First-principles data

r²SCAN predicts that rhombohedral AgAuC$_2$O$_6$ (space group R32) ((2,2) superlattice) has a volume of 12 Å³/atom. r²SCAN predicts that beta-dichromium nitride (space group P$\bar{3}$1m) has a volume of 9 Å³/atom. Measurements on Cr2N (P-31m) find a volume of 9.97 Å³/atom (diffraction). HSEsol predicts that OsRuN4 (space group Pmn21) (2 + 2 superlattice) has a volume of 9 Å³/atom. PBEsol gives tetragonal AuAlZn (space group P4/nmm) ((3,3) superlattice) a volume of 18 Å³/atom. r²SCAN predicts that cubic Ba$_2$AuAs (space group Fm$\bar{3}$m) has a volume of 32 Å³/atom. HSE06 gives hexagonal MoAl$_5$ (space group P6$_3$22) a volume of 15 Å³/atom. In the lab, it shows a volume of 15.43 Å³/atom (diffraction). HSE06 gives tetragonal Ca$_2$GeSiN$_4$ (space group I$\bar{4}$) a volume of 13 Å³/atom. PET-OMat-S (machine-learned potential) gives Fe2CoAl2Ga2 (space group Fmmm) (1 + 1 superlattice) a volume of 13 Å³/atom. r²SCAN+D3(BJ) gives rhombohedral ZrTiSe$_2$H$_2$Br$_2$ (space group R3m) ((1,1) superlattice) a volume of 18 Å³/atom. PET-MAD-S 1.6 (machine-learned potential) gives tetragonal HfZrTa$_2$Ge$_2$ (space group I4mm) a volume of 18 Å³/atom. PET-OMat-S (machine-learned potential) gives Ti2SeS (space group P-6m2) (1 + 1 superlattice) a volume of 16 Å³/atom. PET-OMat-S+D3(BJ) (machine-learned potential) gives monoclinic LiTlBr$_2$Cl$_2$ (space group P2$_1$/m) ((2,2) superlattice) a volume of 26 Å³/atom.